Simulation summary

1. orthorhombic Sn2InAu4Ag in #25: LDA density of states within about 0.2 eV of the Fermi level 0.310 states/eV per atom
2. tetragonal lanthanum diantimonide in #129: rVV10 (remark: doubtful: it includes the strain energy of another functional's geometry) formation energy -0.70 eV per atom; vs measured: LaSb2 (Cmce): formation enthalpy -276 kJ/mol (300 K, direct-reaction isoperibol calorimetry)
3. ZrTa3Sn2 in Fmm2: r2SCAN volume 20.3 Å³ per atom
4. monoclinic UCaSi4 in #8: PBEsol (remark: not the ground state) density of states within about 0.4 eV of the Fermi level 1.175 states/eV per atom, spin polarisation near the Fermi level 39.01 %, largest spin moment on one atom 1.899 μB, energy relative to the Pmma order 14.60 meV/atom
5. CsBe4Bi3 in P4/mmm: PBEsol formation energy 0.26 eV per atom
6. cubic elemental chlorine in #217: HSE06+D3 electron effective mass 1.11 electron masses
7. monoclinic Mo3Cr4 in #12: PBEsol reflectance at 589 nm 63.53 %, refractive index at 589 nm 3.803, refractive index at 193 nm 0.838
8. hexagonal Ni3Mo in #194: PBEsol volume 11.5 Å³ per atom; vs measured: Ni3Mo (Pmmn): volume 11.90 Å³/atom (diffraction)
9. monoclinic Ni3Pd2Co2 in #8, +4.5% [010]/[100] shear strain: PBEsol mean distance to the nearest neighbour 2.470 Å, shortest distance from Co to its first shell of neighbours 2.433 Å, longest distance from Co to its first shell of neighbours 2.634 Å
10. tetragonal Fe2CoMo in #123: PBEsol magnetic moment 0.24 μB per atom
11. tetragonal Cr5B3 in #140, +1.5% biaxial strain in (001), no Poisson relaxation: LDA density of states within about 0.4 eV of the Fermi level 0.850 states/eV per atom
12. Ga4Al3P6As in R3m, -0.5% biaxial strain in the (10-10) plane: r2SCAN (remark: doubtful) electron effective mass 0.37 electron masses
13. W3MoSi2 in Fmm2: PET-MAD-S 1.6 (machine-learned potential) formation energy -0.19 eV per atom
14. rhombohedral ordered AlAs0.5Sb0.5 in #160: SevenNet-l3i5 (machine-learned potential) elastic constant C44 20.95 GPa, Poisson's ratio (Hill average) 0.318, Vickers hardness (empirical estimate) 3.490 GPa, longitudinal speed of sound in a polycrystal 4.738 km/s, transverse speed of sound in a polycrystal 2.446 km/s, elastic Debye temperature 272.0 K
15. tetragonal PbAlAg2La in #107, I4mm chemical order, 50% hetero-pairs: PBEsol density of states within about 0.4 eV of the Fermi level 0.424 states/eV per atom
16. tetragonal ordered Sc0.8In0.2N in #87: PBEsol formation energy -1.62 eV per atom